Within r²SCAN, SrAg2Se2 [P-3m1, trigonal] is found to have a V/N of 24.8 Å^3/atom.

FePt6Zn [P4/mmm, tetragonal] was studied in r²SCAN, where its shear modulus G equals 83 GPa and its modulus of elasticity in tension equals 222 GPa.

Ca5P8 [C2/m] was studied in r²SCAN, where its shear modulus G equals 42 GPa and its modulus of elasticity in tension equals 100 GPa.

the La3AlS6 (021) surface [Cmc2_1, orthorhombic] was studied in r²SCAN, where its γ_surf equals 0.61 J/m^2.

The (100) surface of zinc-blende CdS [F-43m] was studied in r²SCAN, where its γ_surf equals 0.62 J/m^2.

Within HSE, AgCd2InSe4 [I-42m] is found to have a computed min. direct gap of 1.19 eV.

When BN (F-43m) is measured, the cohesive energy is 6.5 eV per atom (cubic, corrected for zero-point energy). BN [F-43m] was studied in diffusion Monte Carlo on cohesion (with LDA's fixed nodes), where its diffusion Monte Carlo cohesive energy equals 6.82 eV atom⁻¹.

HfFe6Ga6 [Immm, orthorhombic] was studied in the RPA on formation and cohesion (on r²SCAN's orbitals), where its RPA atomization energy per atom equals 3.98 eV atom⁻¹ and its RPA energy of formation ΔEf equals -0.286 eV atom⁻¹.

Ba2YCu4O8 [Cmmm] was studied in r²SCAN, where its E_f equals -1.90 eV atom⁻¹.

Within r²SCAN, the (111) facet of Bi2O2(SO4) [C2/c, monoclinic] is found to have a γ_surf of 0.46 J/m^2.

Within a test of r²SCAN+U's magnetic order (no splitting calculated), ZrVF6 [Fm-3m, cubic] (remark: not an altermagnet) is found to have a mean altermagnetic spin-splitting energy calculated with the HSE06 hybrid functional of 0.000 eV.

Within r²SCAN+rVV10, HgPdTeO6 [P-31c, trigonal] is found to have an E_f of -0.80 eV atom⁻¹.

Within AFQMC on cohesion (against r²SCAN), CaSnO3 [R-3, rhombohedral] is found to have a cohesive energy correction ΔE_coh from AFQMC of -0.05 eV atom⁻¹.

β-Mn3Al9Si was studied in r²SCAN, where its V/N equals 14.2 Å^3/atom.

Within a Pourbaix diagram (r²SCAN, with tabulated energies of ions and oxides), Ti3CN2 [Immm, orthorhombic] is found to have a fraction of atoms, not counting oxygen and hydrogen, that pass into solution or the gas phase at pH 0 and a potential of 0 V of 100 %, a volume ratio of oxygen-containing solid products to the parent phase at pH 0 and 0 V of 0.0 and a Gibbs free energy relative to the stable Pourbaix phases at 0 V and pH 0 of 1.34 eV atom⁻¹.

Within derived from the RPA on formation and cohesion (on r²SCAN's orbitals), BaSnF6 [R-3, rhombohedral] is found to have a random-phase approximation (RPA) formation energy E_f normalized per F atom of -4.40 eV.

Within r²SCAN, the Y2IrO6 (001) surface [P2_12_12_1, orthorhombic] is found to have a γ_surf of 1.27 J/m^2.

BaAg2In5 [Immm, orthorhombic] was studied in r²SCAN, where its D_calc equals 7.41 g/cm³, its formation energy with respect to competing phases equals 30 meV per atom, its E_coh per atom equals 2.78 eV atom⁻¹ and its N(EF) equals 0.33 per eV per atom.

Ga2Si2O7 [C2/c] was studied in r²SCAN, where its shear modulus G equals 72 GPa and its modulus of elasticity in tension equals 182 GPa.

SbSe [P-3m1, trigonal] was studied in optB86b-vdW, where its D_calc equals 5.99 g/cm³, its formation energy with respect to competing phases equals 2 meV per atom and its N(EF) equals 0.04 per eV per atom.

the Sr2AuIn5 (021) surface [Cmcm, orthorhombic] was studied in r²SCAN, where its γ_surf equals 0.60 J/m^2.

the Th3B2C3 (22-1) surface [P2/m, monoclinic] was studied in GGA-PBEsol, where its γ_surf equals 1.32 J/m^2.

Within HSE, Ga4V2O9 [P-3c1, trigonal] is found to have a largest site-resolved magnetic moment of 1.53 Bohr magnetons, a net magnetization of 0.00 T and an energy change from FM to the most stable non-FM ordering of -3 meV per magnetic atom.

HgZn2S3 [Fdd2] was studied in G0W0 with the Wannier-Mott model (from r²SCAN) (remark: with the binding by the Wannier-Mott model), where its computed optical energy gap from BSE on top of G0W0 equals 2.27 eV and its lowest direct exciton energy (G0W0+BSE) equals 2.27 eV.

La2In [P-6m2, hexagonal] was studied in r²SCAN, where its shear modulus G equals 20 GPa and its modulus of elasticity in tension equals 51 GPa.

As measured, ZnAl2O4 (Fd-3m) has a bulk modulus of 204 GPa (spinel, powder, 298 K, isothermal, third-order Birch-Murnaghan fit, high-pressure X-ray diffraction). ZnAl2O4 spinel [Fd-3m] was studied in r²SCAN, where its compression modulus equals 213 GPa.

Within r²SCAN, Mn3Fe3Ga2 [P-4m2, tetragonal] is found to have a compression modulus of 115 GPa.

Within r²SCAN, LaAgO2 [R-3m, rhombohedral] is found to have a D_calc of 5.95 g/cm³, a formation energy with respect to competing phases of 23 meV per atom and an E_coh per atom of 5.49 eV atom⁻¹.

Within r²SCAN, CrMn3 [Cm, monoclinic] is found to have a largest site-resolved magnetic moment of 3.72 Bohr magnetons, a net magnetization of 0.95 T and a magnitude of the spin polarisation of the Fermi-level density of states of 36 %.

the HfWO4 (110) surface [P2/c, monoclinic] was studied in r²SCAN, where its γ_surf equals 0.54 J/m^2.

YTaN2 [Pnma, orthorhombic] was studied in r²SCAN, where its D_calc equals 9.86 g/cm³, its formation energy with respect to competing phases equals 26 meV per atom, its E_coh per atom equals 7.05 eV atom⁻¹ and its N(EF) equals 0.10 per eV per atom.

NiGaSn [Pnma, orthorhombic] was studied in r²SCAN, where its V/N equals 16.8 Å^3/atom.